First-principles data

| Compound | Symmetry | Case | Method | Remark | Result | expt. |
|---|---|---|---|---|---|---|
| Ga3In3S2Se4 | Cm | -1% [100] uniaxial strain | r2SCAN+D3(BJ) | - | longest distance from Se to its first shell of neighbours 2.632 Å; mean transverse strain 0.120 % | - |
| silver tetrafluoroaurate | I4/mcm | - | r²SCAN | - | lattice constant a 5.703 Å; density 7.221 g/cm³; shortest distance from Ag to its first shell of neighbours 2.485 Å; longest distance from Ag to its first shell of neighbours 2.485 Å | a = 5.791, c = 10.817 Å (synchrotron powder XRD) |
| GeSi2N4 | Pm | - | GGA-PBEsol | - | shortest distance from N to its first shell of neighbours 1.722 Å; longest distance from N to its first shell of neighbours 1.838 Å | - |
| IrCoRu | P3m1 | - | MACE-MPA-0 (machine-learned potential) | not the ground state | elastic constant C44 141.5 GPa; Poisson's ratio (Hill average) 0.255; longitudinal speed of sound in a polycrystal 5.896 km/s; transverse speed of sound in a polycrystal 3.379 km/s; elastic Debye temperature 472.1 K | - |
| TiGe | F-43m | - | r²SCAN | - | volume 24.7 Å³/atom | - |
| Al2In3BN6 | P31m | -0.5% [0001] uniaxial strain | PBE0@PBE | - | calculated smallest direct gap 2.534 eV | - |
| ZnCdSSe | R3m | - | Stillinger-Weber (force field) | without LO-TO splitting | highest zone-center phonon 425 cm-1 | - |
| La2MnAlO6 | P4/mmm | - | LDA | - | formation energy -3.36 eV/atom | - |
| WMo2CrN4 | P3m1 | - | MACE-MPA-0 (machine-learned potential) | - | volume 9.7 Å³/atom | - |
| thorium dodecaboride | Fm-3m | - | GGA-PBEsol | - | formation energy -0.27 eV/atom | - |
| Sn8CoLu4 | Pmm2 | +1% (001) biaxial strain, out-of-plane dimension fixed | GGA-PBEsol | - | density of states within about 0.4 eV of the Fermi level 0.508 states/eV per atom; energy relative to the unstrained cell 2.290 meV/atom; mean in-plane stress, positive in tension 1.679 GPa | - |
| MgSnS2 | P4mm | 4 GPa | GGA-PBEsol | doubtful | density of states within about 0.4 eV of the Fermi level 0.108 states/eV per atom | - |
| Sn2GeSiS8 | Cmm2 | - | MACE-MPA-0 (machine-learned potential) | without LO-TO splitting | highest zone-center phonon 351 cm-1 | - |
| TiHf2Pb3O9 | P4/mmm | - | GGA-PBE | - | calculated smallest direct gap 1.739 eV | - |
| rhombohedral perovskite lanthanum aluminium oxide | - | (11-20) biaxial strain, ε = +1% | LDA | - | lowest optical phonon at the zone centre (negative if imaginary) -38.70 cm⁻¹; mean electronic relative permittivity 4.736; long-wavelength refractive index (mean over directions) 2.176 | unstrained LaAlO3 (R-3c): refractive index = 2 (single crystal, at 611 nm); unstrained LaAlO3 (perovskite, R-3c): electronic permittivity = 4.51 (single crystal, FTIR reflectivity with factorized TO-LO fit) |
| Ga3Al3N5P | P3m1 | -1% uniaxial strain along [1-100] | PET-MAD-S 1.6 (machine-learned potential) | - | energy relative to the unstrained cell 0.830 meV/atom; uniaxial stress, positive in tension -2.216 GPa | - |
| VSSe | P3m1 | - | LDA | doubtful | density of states within about 0.2 eV of the Fermi level 0.760 states/eV per atom; largest spin moment on one atom 0.006 μB | - |
| Ti3Ba4O10 | Cmce | 9 GPa | GGA-PBE | - | calculated band gap 1.84 eV | - |
| Zr7Sr2O16 | R-3 | - | GGA-PBEsol | - | formation energy -3.51 eV/atom | - |
| Nb5MoN6 | P-6m2 | +1.6% biaxial strain in the (0001) plane | GGA-PBE | - | density of states within about 0.4 eV of the Fermi level 0.195 states/eV per atom | - |
| TbTe2 | P4/nmm | +2.25% (001) biaxial strain, out-of-plane dimension fixed | GGA-PBEsol | - | mean distance to the nearest neighbour 3.164 Å; shortest distance from Te to its first shell of neighbours 3.152 Å; longest distance from Te to its first shell of neighbours 3.316 Å | - |
| zinc-blende GaN | F-43m | - | WC | doubtful: it includes the strain energy of another functional's geometry | energy relative to the wurtzite structure 5.27 meV/atom | - |
| Sr3HfZr2O9 | P4/mmm | - | HSE | - | calculated smallest direct gap 5.340 eV | - |
| Cr4SeTe3 | P4mm | - | vdW-DF-cx | not the ground state | volume 21.0 Å³/atom | - |
| MnCoPdNi | Pmm2 | - | GGA-PBEsol | - | lattice constant a 2.634 Å; lattice constant b 3.559 Å; lattice constant c 5.202 Å; density 9.500 g/cm³; mean distance to the nearest neighbour 2.460 Å; shortest distance from Ni to its first shell of neighbours 2.491 Å | - |
| TiSi5C6 | P3m1 | - | GGA-PBEsol | - | volume 10.8 Å³/atom | - |
| SrCaVMnO6 | Pmmm | - | GGA-PBEsol | doubtful | density 5.118 g/cm³; mean distance to the nearest neighbour 2.034 Å; lattice constant a 3.804 Å; lattice constant b 5.292 Å; lattice constant c 5.312 Å; mean distance from the V site to its 6 nearest neighbours 1.882 Å | - |
| ZnCdS2 | P3m1 | (0001) biaxial strain, ε = +1.2% | AM05 | - | energy relative to the unstrained cell 1.769 meV/atom; mean in-plane stress, positive in tension 1.330 GPa | - |
| γ-trisilicon tetranitride | Fd-3m | - | revPBE+D3(BJ) | doubtful: it includes the strain energy of another functional's geometry | formation energy -1.15 eV/atom | formation enthalpy = -776 kJ/mol (powder, oxide melt drop solution calorimetry) |
| 3R-MoS2 | R3m | -1% biaxial strain in the (0001) plane | PBE+D3(BJ) | - | volume 16.9 Å³/atom | unstrained MoS2 (R3m): volume = 17.73 Å³/atom (diffraction) |
| Zn5SSe2Te2 | R3m | - | GGA-PBE | - | calculated band gap 0.39 eV | - |
| Ge3C | P-4m2 | - | GFN1-xTB (tight binding) | without LO-TO splitting | highest zone-center phonon 489 cm-1 | - |